Computed values

| Formula | Space group | System | Theory | Volume [Å³ per atom] | observed |
|---|---|---|---|---|---|
| KMo3S3 | P6_3/m | - | HSEsol | 20.8 | - |
| BiFe(BO3)2 | R-3 | - | r2SCAN+U | 10.8 | - |
| Cr2O5 | C2/c | - | r2SCAN+U | 12.5 | - |
| LiZr5Sn3 | P6_3/mcm | - | GGA-PBE | 21.6 | - |
| SiPN3 | P2_1 | - | r2SCAN+rVV10 | 11.1 | - |
| LaMnO3 | Imma | - | r²SCAN | 12.0 | LaMnO3 (Pnma): volume = 12.24 Å³/atom (298 K, diffraction) |
| MgRu5Sn4 | R-3m | - | r²SCAN | 16.1 | - |
| KMoF4 | P4/mmm | - | r2SCAN+U | 18.6 | - |
| Ba2AuI4Br | C2/m | - | HSE | 44.7 | - |
| ReIr | Pmma | - | GGA-PBE | 14.6 | - |
| LiVMoO4 | Imma | no spin | r²SCAN | 10.0 | - |
| KAuS2 | P4/mbm | - | r2SCAN+rVV10 | 24.0 | - |